Calculated properties

optB86b-vdW gives a (010)-oriented surface of PtGe2 in Pnnm (12.4 Å thick layer) a work function of 4.73 eV. PBE+D3(BJ) gives a two-dimensional structure of TaMoS4 in Pmmn (1 layer thick) a mean distance to the nearest neighbour of 2.426 Å, a height between the outermost atoms of 3.131 Å, a lattice constant a of 3.246 Å and a lattice constant b of 5.627 Å. r2SCAN gives neutral barium on the strontium site (next to 4 Ba and 4 Sr) in BaSr3 in Fm-3m (32-atom supercell) a mean outward shift of the defect site's first shell of neighbours of 0.016 Å and a largest shift of a host atom of 0.025 Å. PW91 gives a two-dimensional structure of ZrTe2 in P-3m1 (1 layer thick) a density of states within about 0.2 eV of the Fermi level of 0.329 states/eV per atom. PET-OMat-S (machine-learned potential) gives TaNb3 in Fm-3m a volume of 18.3 Å³ per atom. LDA predicts that a (100)-oriented surface of GaAlP2 in Pmn2_1 (7.7 Å thick layer) has an ionization potential of 5.89 eV. MACE-MPA-0 (machine-learned potential) gives a neutral oxygen vacancy defect in Si2COS in Cc (30-atom cell, μ_i = μ_i(pure element)) a formation energy of 4.83 eV. PBEsol gives a bismuth-on-antimony substitution in sudburyite (PdSb) (site fraction 1/16) a density of states within about 0.4 eV of the Fermi level of 0.466 states/eV per atom. r²SCAN+rVV10 gives ZrPtS2Te2 in Pm a density of states within about 0.4 eV of the Fermi level of 0.191 states/eV per atom. r²SCAN+SOC gives the (10-10) surface of PtTe2 in P-3m1 (3.5 Å film) an electron affinity of 4.27 eV. r2SCAN predicts that PbMgSeTe in R3m has a lattice constant a of 4.247 Å and a lattice constant c of 21.31 Å. PBE gives a neutral tantalum vacancy defect in Ti2TaAl5 in P4/mmm (32-atom cell, μ_i = μ_i(pure element)) (remark: doubtful: it includes the strain energy of another functional's geometry) a formation energy of 1.40 eV. PBE gives MgO in Fm-3m a bulk modulus of 153 GPa. In the lab, MgO (Fm-3m) shows a bulk modulus of 162.8 GPa (single crystal, adiabatic, ultrasonic). PBE gives a (010)-oriented surface of Ba2Bi2O2Se3 in C2/m (6.2 Å thick layer) a work function of 3.65 eV. PBE predicts that the (100) surface of tetragonal SrTiO3 in I4/mcm (5.6 Å film) has a surface energy of 0.77 J/m². PBE gives a (10-10)-oriented surface of Pd5Ni in P-3m1 (7.2 Å thick layer) a work function of 4.95 eV. PBE predicts that CuZnS2 in Pmc2_1 has a lattice constant a of 3.727 Å, a lattice constant b of 6.505 Å, a lattice constant c of 6.268 Å, a density of 4.219 g/cm³, a mean distance to the nearest neighbour of 2.290 Å and a shortest distance between two atoms of 2.271 Å. LDA predicts that alpha-SnO in P4/nmm has a volume of 16.6 Å³ per atom. Experimentally, SnO (P4/nmm) has a volume of 18.13 Å³/atom (296 K, diffraction). r2SCAN predicts that NbMoSi3C5 in Cm has a computed band gap of 0.00 eV. PBE gives a (110)-oriented surface of LaB5C in P4mm (8.8 Å thick layer) a computed band gap of 0.00 eV. PBE predicts that a (100)-oriented surface of PtPd in C2/m (18.2 Å thick layer) has a mean distance to the nearest neighbour of 2.768 Å, a distance between the film's outermost nuclei of 16.03 Å and a shortest distance between two atoms of 2.757 Å. LDA gives InBr in Cmcm a mean electron effective mass of 0.17 electron masses. r2SCAN gives zinc-blende AlAs in F-43m a computed band gap of 1.82 eV. As measured, it has a band gap of 2.2 eV (0 K). revPBE predicts that a (10-10)-oriented surface of Mg5In in P-62m (4.8 Å thick layer) (remark: doubtful: it includes the strain energy of another functional's geometry) has a surface energy of 0.78 J/m². PBE gives Mg6Te5Se in P31m a hole mass (harmonic mean over directions) of 0.472 m_e. LDA predicts that a (010)-oriented surface of GaAlAs2 in Cm (4.0 Å thick layer) (remark: doubtful: it includes the strain energy of another functional's geometry) has a surface energy of 0.71 J/m². PBE gives a (11-20)-oriented surface of LiNbO3-type LiTaO3 (5.1 Å thick layer) an ionization potential of 6.32 eV. PBE+D3(BJ) predicts that BiSb3SeTe5 in Cm (remark: doubtful: the gap is so narrow that the bands may be crossed or inverted) has a computed smallest direct gap of 0.092 eV. LDA gives a sheet of SnSSe in P63mc (1 layer) (remark: doubtful) an ionization potential of 6.44 eV. HSE06 gives a two-dimensional structure of In3GaSe4 in Pm (1 layer thick) (remark: doubtful) an electron affinity of 4.07 eV. RPBE+D3 predicts that CdZn3O4 in Amm2 has a hole mass (harmonic mean over directions) of 0.300 m_e. LDA predicts that a two-dimensional structure of 3R-TaSe2 (1 layer thick) has a density of states within about 0.2 eV of the Fermi level of 0.785 states/eV per atom.